Computed values

Within DFT (r2SCAN), Pb3Bi2S6 [Cmcm] is found to have an E_form of -0.5 eV/atom.

Within SCAN, Cu3N [Pm-3m, #221] is found to have an E_form of 0.2 eV/atom. When it is measured, the formation enthalpy is 75 kJ/mol (298 K).

Within r2SCAN+rVV10, CdI2-type Se2Sn is found to have an E_form of -0.4 eV/atom. In the lab, it shows a formation enthalpy of -124.7 kJ/mol (298 K).

pyrochlore KO6Os2 was studied in optB86b-vdW, where its E_form equals -1.3 eV/atom.

B1 SY was studied in MS2, where its E_form equals -2.2 eV/atom.

CdSb-type AsZn was studied in DFT (PBE), where its E_form equals -0.1 eV/atom.

Within r2SCAN0, zinc-blende CdS is found to have an E_form of -0.9 eV/atom. Measurements on it find a formation enthalpy of -148 kJ/mol (give or take 0.022, at 298 K, by oxide melt solution calorimetry).

Ru2Si2U [I4/mmm, #139] was studied in r2SCAN+D3, where its E_form equals -0.8 eV/atom.

Within vdW-DF-cx, monazite EuO4P is found to have an E_form of -2.8 eV/atom. Experiment gives it a formation enthalpy of -1870 kJ/mol (powder, 298 K, oxide melt solution calorimetry).

LaNiC2 [Amm2] was studied in RPBE, where its E_form equals -0.2 eV/atom.

Within revPBE, rock-salt RbH [Fm-3m] is found to have an E_form of -0.1 eV/atom. Experimentally, it has a formation enthalpy of -52.3 kJ/mol (single crystal, 298 K).

Fe4O5 [Cmcm, #63] was studied in optB88-vdW, where its E_form equals -1.3 eV/atom.